Simulation summary

| Formula | Space group | System | experiment | Method | Remark | Theoretical electronic band gap [eV] |
|---|---|---|---|---|---|---|
| Ni₂Zn₂Ge (101̄0) surface | P3̄m1, #164 | 3.4 Å slab | - | r²SCAN+rVV10 | - | 0.00 |
| HfTi₄W | Cmmm, #65 | - | - | r²SCAN-L | - | 0.00 |
| Y₃PtIn₃Sn₂ (101̄0) surface | P6̄2m, #189 | 19.5 Å slab | - | HSE06 | - | 0.00 |
| Sr₄Sb₂N | I4/mmm, #139 | - | - | HSE06 | - | 0.00 |
| ordered ZrS₀.₅Se₀.₅Te | Pm, #6 | nanosheet, thickness of 3 layers | - | HSE06+D3(BJ) | doubtful | 0.29 |
| CeAgAs₂ (100) surface | P4/nmm, #129 | 4.0 Å slab | - | LDA | - | 0.00 |
| Ca₃Pt₂In₃ | P6̄2m, #189 | - | - | r2SCAN | - | 0.00 |
| BaSrTiSnO₆ | F4̄3m, #216 | - | - | PBEsol | - | 3.11 |
| Sr2Au2Al | Fdd2 | (100) surface, 10.8 Å film | - | PBEsol | - | 0.00 |
| MgNbCo₂ (110) surface | Fm3̄m, #225 | 8.4 Å slab | - | HSE06 | - | 0.00 |
| BiAs₃ (0001) surface | R3̄m, #166 | 11.0 Å slab | - | PBEsol | - | 0.00 |
| NiCuAl₂ (112̄0) surface | R3m, #160 | 6.8 Å slab | - | r2SCAN | - | 0.00 |
| Ba2AuO2I | R-3m | (11-20) surface, 8.7 Å film | - | HSE06 | - | 3.28 |
| Ti₂Pt₂InBi (110) surface | I4̄2d, #122 | 4.4 Å slab | - | HISS | - | 0.43 |
| Zr₃S₂Te₃Se | P1, #1 | - | - | HSE06+D3(BJ) | - | 0.41 |
| HfTi₅CuTe₂ | Amm2, #38 | - | - | PBEsol | - | 0.00 |
| CsHgBrI2 | P21/m | (110) surface, 10.2 Å film | - | TASK | - | 3.35 |
| Y₂ZrSb₃ (110) surface | I4/mmm, #139 | 12.0 Å slab | - | r²SCAN+SOC | - | 0.00 |
| Cs₄TeHI | I4mm, #107 | - | - | PBEsol | - | 2.10 |
| Hf₂TiRh₃ | P4/mmm, #123 | - | - | HSE06 | - | 0.00 |
| PtCo₂Cu₂Al₅ | C2/m, #12 | - | - | BEEF-vdW | - | 0.00 |
| Mg₂Y₃Au₃Zn (010) surface | Amm2, #38 | 6.5 Å slab | - | HSE06 | - | 0.00 |
| Zr₅CN₄ (010) surface | Immm, #71 | 9.1 Å slab | - | HSE06 | - | 0.00 |
| AgZnInSe₃ | Cm, #8 | - | - | r²SCAN+D3(BJ)-ATM | - | 0.38 |
| Nb₅Cu (110) surface | P4/mmm, #123 | 9.3 Å slab | - | rev-vdW-DF2 | - | 0.00 |
| ScMnRuSi₂ (100) surface | I4̄m2, #119 | 3.9 Å slab | - | HSEsol | - | 0.00 |
| Cs₂Sr₂STe₂ | C2/m, #12 | - | - | HSE06 | - | 3.20 |
| Ta₄FeCo (100) surface | I422, #97 | 12.1 Å slab | - | vdW-DF2 | - | 0.00 |
| Hf3Ti3Ge2Si | P-62m | (10-10) surface, 6.0 Å film | - | PBEsol | - | 0.00 |
| ordered Ga₀.₂Al₀.₈N (100) surface | I4̄, #82 | 10.4 Å slab | - | rev-vdW-DF2 | - | 0.75 |
| Fe₂Co₅Ge | Pbam, #55 | - | - | PBEsol+DMFT | - | 0.00 |
| ZrTiO4 | I41md | (110) surface, 4.7 Å film | bulk ZrTiO4 (alloy, Pbcn): band gap = 3.65 eV (diffuse reflectance at room temperature) | HSE06 | - | 5.46 |